Calculated properties

Task: estimate the WC result for monoclinic ordered Zn0.75Cd0.25S0.5Se0.25Te0.25 [Cm] (+0.5% equibiaxial strain in (001)).
Answer: calculated band-gap energy 0.34 eV

Task: estimate the GGA-PBEsol result for hexagonal TaP [P63mc].
Answer: V/N 18.7 Å^3/atom

Task: estimate the r²SCAN+rVV10 result for tetragonal ordered Hf0.5Ti0.5C [P4/mmm].
Answer: electronic DOS in a window of about ±0.2 eV centered on the Fermi energy 0.125 states/eV per atom

Q: What does PET-OMat-S (machine-learned potential) give for orthorhombic MnSiN2 [Pna21] (-1% equibiaxial strain in (010))?
A: The E_strain is 1.941 meV atom⁻¹ and the average in-plane normal stress (+ tensile, − compressive) is -2.745 GPa.

Experimentally, PtSe2 (P-3m1) has a volume of 20.18 Å³/atom (diffraction).
Q: What does LDA give for 1T-PtSe2 [P-3m1]?
A: The V/N is 19.2 Å^3/atom.

Q: What does GGA-PBEsol give for tetragonal NaSbHf2O6 [I-42m]?
A: The formation energy is -2.68 eV per atom.

Q: What does LDA give for rhombohedral Al2Se2Te [R3m] (remark: doubtful: it includes the strain energy of another functional's geometry)?
A: The formation energy is -0.66 eV per atom.

Q: What does GGA-PBE give for trigonal Mo2VN3 [P-3m1] (pressurized to 1.5 GPa)?
A: The calculated band-gap energy is 0.00 eV.

Q: What does GGA-PBEsol give for tetragonal LiInO2 (-2.4% equibiaxial strain in (001))?
A: The min. optical phonon freq. at Γ (imag. as negative) is 123.9 cm-1.

Task: estimate the r²SCAN result for a two-dimensional structure of ZrSn3S8 (ε_biax = -1.2% in plane).
Answer: CBM effective mass 0.35 mₑ

Task: estimate the revTPSS result for MgIn [P4/mmm] (+2% biaxial strain in the (110) plane).
Answer: calculated band-gap energy 0.00 eV

Q: What does MACE-MPA-0 (machine-learned potential) give for BaSrIrO4 [I4mm] (-1.5% uniaxial strain along [100])?
A: The E_strain is 1.358 meV atom⁻¹ and the uniaxial normal stress (compression negative) is -1.981 GPa.

Task: estimate the SevenNet-l3i5 (machine-learned potential) result for FeCoSn2 [P21].
Answer: shear modulus (VRH average) 34.85 GPa, modulus of elasticity (Hill average) 96.76 GPa, Poisson's ratio (Voigt–Reuss–Hill average) 0.388, polycrystalline longitudinal sound velocity 4.604 km s⁻¹, shear sound speed (polycrystalline) 1.967 km s⁻¹ and θD^el 261.4 K

Q: What does GGA-PBEsol give for Zr3Co3Ge2Si [P-6] (on the lattice of Ti3Co3Ge2Si)?
A: The electronic DOS in a window of about ±0.2 eV centered on the Fermi energy is 0.631 states/eV per atom.

Q: What does r²SCAN give for tetragonal Co3Ni2Si10 [I4/mmm] (-0.8% equibiaxial strain in (110))?
A: The electronic DOS in a window of about ±0.4 eV centered on the Fermi energy is 0.200 states/eV per atom.

Q: What does GGA-PBE give for rhombohedral ordered LiTa0.5Nb0.5O3 [R3] (+1% equibiaxial strain in (0001))?
A: The V/N is 11.7 Å^3/atom.

Q: What does GGA-PBEsol give for orthorhombic ordered TiGa0.5Al0.5 [Cmmm] (biaxially strained by +1.5% in the (100) plane, cell otherwise fixed)?
A: The electronic DOS in a window of about ±0.2 eV centered on the Fermi energy is 0.848 states/eV per atom, the mean Fermi velocity ⟨vF⟩ is 3.224 10⁵ m/s, the E_strain is 5.077 meV atom⁻¹ and the average in-plane normal stress (+ tensile, − compressive) is 4.159 GPa.

Task: estimate the r²SCAN+D3(BJ) result for trigonal ordered W0.5Mo0.5SSe [P-3m1].
Answer: V/N 19.2 Å^3/atom

Q: What does GGA-PBE give for CsRbPb2Br6 [P4/mmm]?
A: The calculated direct band gap is 1.490 eV.

Task: estimate the LDA result for monoclinic ordered Sn0.5Ge0.25Si0.25O2 [Pm] (+1.5% equibiaxial strain in (001)).
Answer: direction-averaged hole mass mh (harmonic mean) 1.509 mₑ

Q: What does GGA-PBEsol give for BaCaTi2O6 [P4/mmm] (+0.5% biaxial strain in the (001) plane)?
A: The out-of-plane strain normal to (001) is -0.303 %.

Task: estimate the PBEsol+SOC result for a two-dimensional structure of ScAlO3.
Answer: CBM effective mass 0.72 mₑ

As measured, Fe0.75Co0.25 (alloy, Im-3m) has a saturation moment per atom of 2.45 μB (magnetization).
Task: estimate the LAK result for tetragonal CoFe3 [P4/mmm].
Answer: magnetic moment per atom 2.46 μ_B/atom

Q: What does LDA give for cubic CsCdBr3?
A: The CBM effective mass is 0.14 mₑ.

Q: What does SevenNet-0 (machine-learned potential) give for Hg3S2Te [P3m1]?
A: The formation energy is -0.13 eV per atom.

Task: estimate the PBE+D3(BJ) result for rhombohedral ordered GaSe0.75S0.25 [R3m] (+0.8% equibiaxial strain in (0001)).
Answer: V/N 23.9 Å^3/atom

Q: What does PET-OMat-S (machine-learned potential) give for tetragonal ordered Cd0.2Zn0.8Te [I-4m2] (pressurized to 2 GPa)?
A: The V/N is 29.5 Å^3/atom.

Q: What does r²SCAN give for trigonal Ge2Ga2O5 [P-3m1]?
A: The calculated band-gap energy is 0.81 eV.

Task: estimate the LDA result for a sheet of TaS2 (+1.6% biaxial strain in its plane).
Answer: electronic DOS in a window of about ±0.2 eV centered on the Fermi energy 0.716 states/eV per atom

Task: estimate the WC result for AuCu3-type LaBi3 (remark: doubtful).
Answer: mean Fermi velocity ⟨vF⟩ 8.124 10⁵ m/s

Task: estimate the PET-OMAD-S (machine-learned potential) result for rhombohedral GeSb2Te4 [R-3m] (+1.5% equibiaxial strain in (10-10)).
Answer: V/N 29.0 Å^3/atom

Task: estimate the GGA-PBE result for a two-dimensional structure of ordered SnS1.8Se0.2 (ε_biax = +1% in plane) (remark: doubtful).
Answer: CBM effective mass 0.37 mₑ